DFT results

ZrCl4 (P2/c) was studied in DFT-PBE, where its calculated minimum direct band gap equals 3.536 eV.
CoCuGe2 (Pmn21) (+0.5% biaxial strain in the (100) plane) was studied in DFT-PBEsol, where its volume equals 13.5 Å³/atom.
Ge4S2SeTe (Pm) was studied in rev-vdW-DF2, where its shortest Ge nearest-neighbour distance equals 2.412 angstrom and its distance from germanium to the furthest atom in its first coordination sphere equals 2.621 angstrom.
trigonal ScTaP<sub>2</sub> (scandium tantalum phosphide) (#164) (biaxially strained by +3% in the (0001) plane) was studied in DFT-PBE, where its calculated energy gap equals 0.00 eV.
orthorhombic WMo<sub>2</sub> intermetallic (#69) (at the lattice parameters of NbMo<sub>2</sub>) was studied in DFT-PBE, where its Poisson's ratio from the Hill-averaged bulk and shear moduli equals 0.293, its speed of sound (longitudinal, polycrystalline) equals 5.559 km/s, its polycrystalline transverse sound velocity equals 3.010 km/s and its Θ<sub>D</sub> (elastic) equals 393.0 K.
In experiments on Cs2SiF6 (Fm-3m), the volume is 19.52 Å³/atom (diffraction). cubic Cs<sub>2</sub>SiF<sub>6</sub> (#225) was studied in DFT-PBEsol, where its volume equals 19.3 Å³/atom.
orthorhombic Ga<sub>2</sub>Al<sub>3</sub>P<sub>2</sub>As<sub>3</sub> (#44) (biaxially strained by -1% in the (100) plane) was studied in HSE06@PBE, where its calculated minimum direct band gap equals 2.010 eV.
TiTaRu2 (P4/mmm) (-1% biaxial strain in the (001) plane) was studied in DFT-r2SCAN, where its average band velocity magnitude at E<sub>F</sub> equals 3.604 10⁵ m/s, its energy relative to the unstrained structure equals 2.661 meV atom⁻¹ and its average in-plane stress (tensile positive) equals -3.265 GPa.
C1 N2 Ta2 W1 (Pm) (+2.4% uniaxial strain along [001]) was studied in DFT-r2SCAN, where its a-axis lattice constant equals 5.169 angstrom, its b equals 2.882 angstrom, its c equals 5.362 angstrom, its volumetric mass density equals 14.12 g/cm3, its mean nearest-neighbor separation equals 2.087 angstrom and its shortest W nearest-neighbour distance equals 2.142 angstrom.
tetragonal WMoO<sub>6</sub> (tungsten molybdenum oxide) (#99) ((001) in-plane biaxial strain of +2%, no out-of-plane cell relaxation) was studied in HSE06@PBE, where its calculated energy gap equals 1.76 eV.
Within PET-OMAD-S (machine-learned potential), tetragonal TaVN (tantalum vanadium nitride) (#129) is found to have an incompressibility of 269 GPa.
Within GW (G₀W₀@PBE), trigonal Cu<sub>2</sub>InAlO<sub>4</sub> (copper indium aluminum oxide) (#164) (biaxially strained by +2% in the (10-10) plane) is found to have a calculated energy gap of 1.57 eV.
Within PBE+D3(BJ), vacancy-ordered double perovskite Cs2PbCl6 (Fm-3m) (+2.25% uniaxial strain along [111], other dimensions held) is found to have a calculated energy gap of 1.46 eV.
Within PET-OMAD-S+D3(BJ) (machine-learned potential), monoclinic BiSbSe<sub>3</sub> (#11) is found to have an incompressibility of 49 GPa.
Within DFT-PBE, Ge3Sn (P-4m2) (+1% biaxial strain in the (100) plane) is found to have a c of 6.063 angstrom, a volumetric mass density of 5.126 g/cm3, a mean nearest-neighbor separation of 2.575 angstrom, a shortest Ge nearest-neighbour distance of 2.541 angstrom, a distance from germanium to the furthest atom in its first coordination sphere of 2.673 angstrom and a strain along the (100) plane normal of -0.544 %.
Within DFT-PBE, Pr3Ni4Ge4 (Immm) is found to have an a-axis lattice constant of 4.157 angstrom, a b of 4.191 angstrom and a c of 23.99 angstrom.